Computed values

* SnHfO2S [P4/mmm], at 4 GPa: DFT (PBEsol) calculated band gap 0.5 eV
* Mo2S3Se [P2_1/m]: GW (G0W0 from PBE) calculated smallest direct gap 1.799 eV
* SmFe6S8 [R-3]: DFT (PBE) volume 16 Å³ per atom
* TaW2Mo [P2/m]: r2SCAN meta-GGA (remark: without LO-TO splitting) highest zone-center phonon frequency 244 cm⁻¹
* tetragonal lead titanate: GW (G0W0 from LDA) calculated band gap 3.2 eV
* B1 magnesium oxide: GW (G0W0 from PBE) calculated band gap 7.2 eV [measured: band gap 7.7 eV (approximate)]
* C3Si [P-4m2], +2% biaxial strain in the (001) plane, other dimensions held: DFT (PBEsol) static dielectric constant 9
* AgO2 [P4_2/mnm]: CHGNet 0.3.0 (machine-learned potential) (remark: doubtful: it relaxed to a cell whose proportions differ from the given one's by over 8%) volume 18 Å³ per atom
* YSc3AlN5 [Cm]: r2SCAN meta-GGA volume 12 Å³ per atom
* Sn2NBr, free-standing 2D crystal, +0.8% uniaxial strain in its plane, at right angles to a shortest lattice vector: DFT (PBE) energy relative to the unstrained cell 0.084 meV/atom, uniaxial stress, positive in tension 0.272 N/m
* TaTiN2 [P-6]: DFT (PBEsol) volume 11 Å³ per atom
* V2CO [R-3m], +1% biaxial strain in the (0001) plane: DFT (PBEsol) volume 9 Å³ per atom
* Ba2ZrTiO6 [P4/mmm], at 8 GPa: HSE06 hybrid DFT calculated smallest direct gap 3.907 eV
* Li4SrSe2I2 [P4/mmm], -1% uniaxial strain along [110]: RPBE volume 31 Å³ per atom
* TiNbCP [R3m]: DFT (PBEsol) density 5.917 g/cm³, mean distance to the nearest neighbour 2.263 Å, lattice constant a 3.222 Å, lattice constant c 17.21 Å, mean distance from the P site to its 6 nearest neighbours 2.538 Å
* Zr3ZnN [Cmcm]: DFT (PBEsol) calculated band gap 0.0 eV
* In3AlO6 [R3]: revPBE (remark: doubtful: it includes the strain energy of another functional's geometry) formation energy -1.7 eV per atom
* InGaP2 [P3m1], on the lattice of InGaAs2: HSEsol calculated smallest direct gap 0.538 eV [measured: unstrained InGaP2 (alloy, F-43m): band gap 1.9 eV (295 K)]
* rock-salt PbTe [Fm-3m], -1% biaxial strain in the (001) plane: GW (G0W0 from PBEsol) calculated band gap 1.0 eV [measured: unstrained PbTe (Fm-3m): band gap 0.32 eV (298 K)]
* TlLiOS [P4/nmm]: DFT-LDA lowest optical phonon at the zone centre (negative if imaginary) -97.70 cm⁻¹
* ZnGeO2 [P4/nmm]: HSEsol calculated smallest direct gap 2.946 eV
* ZrHf2Nb2N5 [Imm2]: MACE-MPA-0 (machine-learned potential) volume 12 Å³ per atom
* Sn2SSe [Pmn21], +1% uniaxial strain along [001]: vdW-DF-C09 hole mass (harmonic mean over directions) 0.263 m_e
* α-lithium oxide, at 8 GPa: r2SCAN meta-GGA lattice constant a 4.464 Å, density 2.231 g/cm³, mean distance to the nearest neighbour 1.933 Å, shortest distance from Li to its first shell of neighbours 1.933 Å, longest distance from Li to its first shell of neighbours 1.933 Å, change in volume -6.960 % [measured: Li2O (Fm-3m) at ambient pressure: density 2.013 g/cm³ (given as specific gravity); Li2O (fluorite, Fm-3m) at ambient pressure: a = 4.61 Å]